First-principles data

Within r2SCAN meta-GGA, Ba26EuGe12O3 (I4/m) is found to have an incompressibility of 26 GPa. The (113) surface of BeAu2O4 (Fddd) was studied in r²SCAN+rVV10, where its χ (semilocal DFT) equals 5.60 eV and its semilocal ionisation potential IP = E_vac − E_V equals 6.48 eV. Within r²SCAN+U+rVV10, the (0001) face of TlFe(BO3)(NO3) (R3) is found to have a specific surface energy of 0.24 J/m^2. Within evGW0 from r²SCAN, CaZn3Ti4O12 (Im-3) is found to have a minimum direct band gap (evGW0) of 4.35 eV. BaGe(BO3)2 (R-3) was studied in G₀W₀@r²SCAN, where its calculated E_g^QP (G₀W₀) equals 7.41 eV. Na2Ag5CuO8 (P-4m2) was studied in r2SCAN meta-GGA, where its incompressibility equals 139 GPa. Within r2SCAN meta-GGA, a neutral vacancy on the potassium sublattice in RbKSi2 (I41/acd) is found to have a change in total cell magnetization due to one vacancy of 0.78 μB. Within r²SCAN+U, the (010) surface of Mg9MnO10 (Cmmm) is found to have a specific surface energy of 1.03 J/m^2. BeThSiO5 (P21/c) was studied in HSE06 hybrid DFT, where its calculated VBM–CBM gap equals 6.61 eV. Within an optimally tuned hybrid (PBE-based, with a spin-orbit correction), Bi2O3 (P42/n) is found to have a calculated smallest vertical gap minus fundamental gap at the optimally tuned hybrid level of 0.27 eV. Within r2SCAN meta-GGA, NiIn (C2/m) is found to have an elastic shear modulus of 51 GPa and an E-modulus of 134 GPa. Within r²SCAN+rVV10, HgCdP4 (F222) is found to have a net spin moment of 0.00 μ_B/atom. Within DD-r²SCANH with spin-orbit coupling, CuAlSnS4 (I-4) is found to have an excess of the smallest direct bandgap over the fundamental bandgap at the DD-r2SCANH level of 0.00 eV. MgNiIn4Al4F30 (P-1) was studied in r²SCAN+rVV10, where its elastic shear modulus equals 40 GPa and its E-modulus equals 92 GPa. Within DFT (PBEsol), Hf3NbC4 (P63/mmc) is found to have a formation energy of -0.86 eV per atom. Within r²SCAN+rVV10, Cd2SnGeN4 (Pc) is found to have a calculated smallest valence-to-conduction band separation at the same k-point of 0.70 eV. Within r2SCAN meta-GGA, a SrCaSiO4(101) slab (P21/c) is found to have a specific surface energy of 0.92 J/m^2. La3SmSi4O5N6 (P213) was studied in HSE06 hybrid DFT (remark: 4f levels left out), where its calculated smallest valence-to-conduction band separation at the same k-point equals 4.91 eV. Within r2SCAN meta-GGA, a Ni16Pt15AuGe7Si24B(001) slab (P1) is found to have an adsorption energy of H2O calculated with the r²SCAN functional of -0.59 eV, an adsorption energy of NH3 calculated with the r²SCAN functional of -1.35 eV and a ΔE_ad(H2O) − ΔE_ad(NH3) from DFT with r²SCAN of 0.75 eV. Within r²SCAN+rVV10, Ag2BeSnSe4 (I-4) is found to have a net spin moment of 0.00 μ_B/atom. Within r²SCAN+rVV10, Zr5Pt2Cu3In3Sn2 (C2) is found to have an energy relative to competing phases of 26 meV per atom. IrPtGe2 (P21/m) was studied in r2SCAN meta-GGA, where its net spin moment equals 0.00 μ_B/atom. Ti2V4Ge3C4 (P-6m2) was studied in r2SCAN meta-GGA, where its net spin moment equals 0.00 μ_B/atom. β-LiAlSiO4 (P6422) was studied in r2SCAN meta-GGA, where its volume per atom equals 12.8 A^3/atom. When LiAlSiO4 (Pna21) is measured, the volume is 11.54 Å³/atom (diffraction). PbLu6Bi9Te24 (Cm) was studied in r²SCAN+rVV10, where its formation energy equals -0.72 eV per atom. Within HSE06 hybrid DFT, CaIrO3-type Fe2O3 is found to have a volume per atom of 9.5 A^3/atom. In the lab, Fe2O3 (R-3c) shows a volume of 10.06 Å³/atom (diffraction). NaAc3GeS3 (Pm-3m) was studied in r2SCAN meta-GGA, where its volume per atom equals 30.0 A^3/atom. CuAl2O3(OH) (Cm) was studied in r²SCAN+D4, where its incompressibility equals 124 GPa. LuAgS2 (R-3m) was studied in r2SCAN meta-GGA, where its volumetric mass density equals 6.94 g/cc, its energy relative to competing phases equals 31 meV per atom and its crystal binding energy relative to isolated atoms equals 4.74 eV per atom. Within HSE06 hybrid DFT, BiCl3 (P63/mmc) is found to have a calculated VBM–CBM gap of 4.12 eV. ZrSiP (P4/nmm) was studied in r2SCAN meta-GGA, where its incompressibility equals 134 GPa. The (111) surface of SnGe2 (Pmma) was studied in r2SCAN meta-GGA, where its specific surface energy equals 0.80 J/m^2.